{"formula": "Na2Zr2MnF14", "sg": "C2/m, #12", "xc": "PBE+U", "a [Å]": 9.096, "unit cell dimension b [Å]": 6.911, "unit-cell edge length c [Å]": 9.324, "interaxial angle β in the conventional cell [degrees]": 92.90}
{"formula": "Li2InSb", "sg": "P4/mmm, #123", "case": "(001)-plane biaxial strain: +1.6%", "xc": "GGA-PBEsol", "a [Å]": 3.417}
{"formula": "Sb", "sg": "Pm-3m", "case": "at 1.5 GPa", "xc": "GGA-PBE", "a [Å]": 3.081, "crystallographic density Dx [g cm⁻³]": 6.912, "mean nearest-neighbour distance [Å]": 3.081, "minimum distance from Sb to its nearest neighbors [Å]": 3.081, "longest Sb bond length in the first coordination shell [Å]": 3.081, "volume change [%]": -2.469, "measured": "Sb (Pm-3m) at ambient pressure: a = 3.16 Å (diffraction); Sb (alpha (grey), rhombohedral, R-3m) at ambient pressure: density 6.68 g/cm³ (298 K)"}
{"formula": "ordered Si0.5Ge2.5N4", "sg": "Pm, #6", "case": "under uniaxial strain of -1% in the [010] direction", "xc": "GGA-PBEsol", "a [Å]": 7.985, "unit cell dimension b [Å]": 3.022, "unit-cell edge length c [Å]": 7.999, "crystallographic density Dx [g cm⁻³]": 4.994, "mean nearest-neighbour distance [Å]": 1.802, "minimum distance from Ge to its nearest neighbors [Å]": 1.815}
{"formula": "Li2Mn3GaO8", "sg": "P2/c, #13", "xc": "PBE+U", "a [Å]": 5.891, "unit cell dimension b [Å]": 5.981, "unit-cell edge length c [Å]": 10.15, "interaxial angle β in the conventional cell [degrees]": 125.4}
{"formula": "LaSb5O12", "sg": "R-3m, #166", "case": "(0001)-plane biaxial strain: +1%", "xc": "GGA-PBEsol", "a [Å]": 7.382, "unit-cell edge length c [Å]": 16.36, "crystallographic density Dx [g cm⁻³]": 6.065, "mean nearest-neighbour distance [Å]": 2.031, "minimum distance from O to its nearest neighbors [Å]": 1.986, "longest O bond length in the first coordination shell [Å]": 2.001, "measured": "unstrained LaSb5O12 (R-3m): a = 7.271, c = 16.467 Å (single crystal, 295 K, single-crystal XRD)"}
{"formula": "ordered Sn0.75Ge0.25Se", "sg": "Pm, #6", "case": "(001)-plane biaxial strain: +0.5%", "xc": "r2SCAN+rVV10", "a [Å]": 4.598, "unit cell dimension b [Å]": 4.063, "unit-cell edge length c [Å]": 11.35, "crystallographic density Dx [g cm⁻³]": 5.830, "mean nearest-neighbour distance [Å]": 2.684, "minimum distance from Sn to its nearest neighbors [Å]": 2.733}
{"formula": "GeSi2N4", "sg": "P21/m", "case": "+0.8% uniaxial strain along [001]", "xc": "GGA-PBE", "a [Å]": 7.784, "unit cell dimension b [Å]": 2.980, "unit-cell edge length c [Å]": 7.882, "crystallographic density Dx [g cm⁻³]": 3.875, "mean nearest-neighbour distance [Å]": 1.759, "minimum distance from Si to its nearest neighbors [Å]": 1.741}
{"formula": "Ba2ZrFeO6", "sg": "Fm-3m", "case": "at 6 GPa", "xc": "GGA-PBE", "remark": "doubtful", "a [Å]": 7.999, "crystallographic density Dx [g cm⁻³]": 6.718, "mean nearest-neighbour distance [Å]": 2.112, "volume change [%]": -3.497}
{"formula": "Zn2HfSnO6", "sg": "R3, #146", "case": "external pressure of 8 GPa", "xc": "GGA-PBEsol", "a [Å]": 5.217, "unit-cell edge length c [Å]": 13.92, "crystallographic density Dx [g cm⁻³]": 7.956, "mean nearest-neighbour distance [Å]": 1.980, "minimum distance from Zn to its nearest neighbors [Å]": 1.965, "longest Zn bond length in the first coordination shell [Å]": 1.975}
{"formula": "La3YO6", "sg": "Cm, #8", "case": "(001)-plane biaxial strain: -1%", "xc": "GGA-PBEsol", "a [Å]": 13.49, "unit cell dimension b [Å]": 3.820, "unit-cell edge length c [Å]": 6.690, "crystallographic density Dx [g cm⁻³]": 6.635, "mean nearest-neighbour distance [Å]": 2.320, "minimum distance from Y to its nearest neighbors [Å]": 2.207}
{"formula": "VSe", "sg": "Cmcm, #63", "case": "external pressure of 2 GPa", "xc": "GGA-PBEsol", "a [Å]": 3.752, "unit cell dimension b [Å]": 5.874, "unit-cell edge length c [Å]": 5.940, "crystallographic density Dx [g cm⁻³]": 6.591, "mean nearest-neighbour distance [Å]": 2.536, "minimum distance from V to its nearest neighbors [Å]": 2.536}